Calculated properties

Q: What does optB86b-vdW give for Bi3SbTe6 (R-3m)?
A: The average volume per atom is 34.1 A^3/atom.

Q: What does PET-OMAD-S (machine-learned potential) give for W<sub>2</sub>MoSi<sub>6</sub> (C222) ((001) plane strained biaxially by +3%)?
A: The average volume per atom is 13.8 A^3/atom.

Q: What does PBE give for ZrSn<sub>3</sub>S<sub>6</sub>Te<sub>2</sub> (Cm) ((001) plane strained biaxially by +1.2%)?
A: The average volume per atom is 28.0 A^3/atom.

Task: estimate the r2SCAN result for LuLaRu<sub>6</sub>Si<sub>4</sub> (P6/mmm) (at a pressure of 1.5 GPa).
Answer: average volume per atom 16.1 A^3/atom

Q: What does PBEsol give for Ti<sub>3</sub>Se<sub>4</sub> (C2/m)?
A: The average volume per atom is 18.7 A^3/atom.

Q: What does PET-OMat-S (machine-learned potential) give for LiZn (Pm-3m)?
A: The average volume per atom is 14.7 A^3/atom.
Experiment gives LiZn (Fd-3m) a volume of 15.14 Å³/atom (diffraction).

Task: estimate the PET-OMat-S (machine-learned potential) result for TaNb<sub>2</sub>WO<sub>8</sub> (P-1).
Answer: average volume per atom 12.4 A^3/atom

Task: estimate the PBE result for CdCuZnTe<sub>3</sub> (Imm2) (+0.5% [010] uniaxial strain).
Answer: average volume per atom 30.7 A^3/atom

Q: What does PBEsol give for Ga<sub>4</sub>InP<sub>3</sub>As<sub>2</sub> (Cm)?
A: The average volume per atom is 22.1 A^3/atom.

Q: What does rev-vdW-DF2 give for GeSe<sub>2</sub> (P-3m1)?
A: The average volume per atom is 23.0 A^3/atom.

Task: estimate the PBE result for RhPt<sub>2</sub>Pd<sub>2</sub>Au<sub>3</sub> (P2/m) ((001) plane strained biaxially by -2%).
Answer: average volume per atom 15.8 A^3/atom

Q: What does MACE-MPA-0 (machine-learned potential) give for MoFePt<sub>2</sub> (Pmmm)?
A: The average volume per atom is 14.8 A^3/atom.

Task: estimate the r2SCAN result for Cd3BiPAs2 (P-6m2).
Answer: average volume per atom 30.4 A^3/atom

Q: What does GFN1-xTB (tight binding) give for Al2AsP (P-4m2) (-1.5% uniaxial strain along [001])?
A: The average volume per atom is 21.4 A^3/atom.

Task: estimate the PBEsol result for La<sub>2</sub>SbBi (R-3m).
Answer: average volume per atom 34.4 A^3/atom

Task: estimate the PBE result for InSn (C2/m).
Answer: average volume per atom 28.4 A^3/atom